[PBE0] orthorhombic Na3VB6O13 (P212121) (remark: it relaxed far from the starting structure): average volume per atom = 10.9 Å³/atom; vs experimental value: volume = 10.77 Å³/atom (273 K, diffraction)
[MS2] Cu3Au-type Pd3Sn: average volume per atom = 15.9 Å³/atom; vs experimental value: volume = 15.61 Å³/atom (diffraction)
[RPBE] zinc-blende magnesium sulfide: average volume per atom = 23.8 Å³/atom; vs experimental value: MgS (Fm-3m): volume = 17.61 Å³/atom (diffraction)
[r2SCAN] InSb2S4Cl (C2/m): average volume per atom = 25.2 Å³/atom; vs experimental value: volume = 24.32 Å³/atom (293 K, diffraction)